First-principles data

formula & space group & system & experiment & functional & theoretical E$_{g}$ (direct) [eV] \\
\hline
PbSi$_{2}$N$_{4}$ & Cc, #9 & - & - & GLLB-SC & 1.924 \\
Al4TeSeS2 & P3m1 & at 3 GPa & - & r²SCAN+D3(BJ) & 1.805 \\
BaB$_{6}$ (barium boride) & Pm-3m, #221 & - & - & LAK & 0.251 \\
SnGe$_{2}$SiO$_{8}$ & C2/m, #12 & (001)-plane biaxial strain: +3% & - & r²SCAN+D3(BJ) & 2.469 \\
HfSiO$_{4}$ (hafnium(IV) silicate) & Cmmm, #65 & - & - & DFT (LDA) & 1.651 \\
SnCdO$_{2}$ & P4/nmm, #129 & pressurized to 1 GPa & - & HSEsol & 1.903 \\
NaCl-type thallium monoiodide & - & - & TlI (Cmcm): band gap 2.87 eV (single crystal, 2 K, polarised reflectance) & HSE06@PBE & 2.474 \\
rock salt zinc monoxide & - & (111)-plane biaxial strain: -1% & unstrained ZnO (P63mc): band gap 3.44 eV (0 K, direct) & PBE0@PBE & 4.123 \\
Bi2Sb2S3Te3 & Cm & - & - & HSE06@PBE & 0.385 \\
Sb$_{2}$Te$_{3}$ (diantimony tritelluride) & - & 2D slab & - & hybrid DFT (HSE06) & 1.128 \\
GeS & R3m & - & GeS (Pnma): smallest direct gap 1.6 eV (single crystal, room-temperature absorption) & DFT (LDA) & 0.255 \\
HfZrO$_{4}$ (hafnium zirconate) & R-3m, #166 & - & - & AM05 & 3.654 \\
MgGeSn$_{4}$O$_{6}$ & P4mm, #99 & pressurized to 4.5 GPa & - & HSE06@PBE & 1.706 \\
Zn$_{2}$HgS$_{3}$ & P3m1, #156 & (0001)-plane biaxial strain: +1% & - & HSE06@PBE & 1.360 \\
Ca$_{3}$SrF$_{8}$ & Pm-3m, #221 & [111] axis strained uniaxially by +2% & - & HSE06@PBE & 9.271 \\
GeSi$_{2}$N$_{4}$ & Pm, #6 & [001]–[010] shear strain: +3.38% & - & HSE06@PBE & 5.284 \\
LiNbO2S & Cc & +2.25% biaxial strain in the (001) plane & - & HSE06@PBE & 1.841 \\
GeSc$_{2}$S$_{4}$ & - & 2D slab & - & DFT-PBE & 0.838 \\
InF3 & Pm-3m & -1.2% biaxial strain in the (001) plane & unstrained InF3 (R-3c): band gap 8.2 eV & TASK & 7.191 \\
Ga5AlP5As & Cm & at 1 GPa & - & HSE06@PBE & 1.622 \\
LiBiF$_{6}$ (lithium hexafluorobismuthate) & R-3, #148 & - & - & HSE06@PBE & 5.084 \\
PbHfSr$_{2}$O$_{6}$ & Fm-3m, #225 & - & - & PW91 & 2.367 \\
Sn$_{5}$Ge$_{3}$O$_{8}$ & Imm2, #44 & (001)-plane biaxial strain: +0.75% & - & HSE06@PBE & 1.216 \\
InAlP2 & P3m1 & +1% biaxial strain in the (0001) plane & Al0.5In0.5P (alloy, F-43m): smallest direct gap 2.61 eV (film, 6e+17 carriers per cm³, p-type cladding layer in laser structure, photoreflectance) & PBE+D3(BJ) & 1.214 \\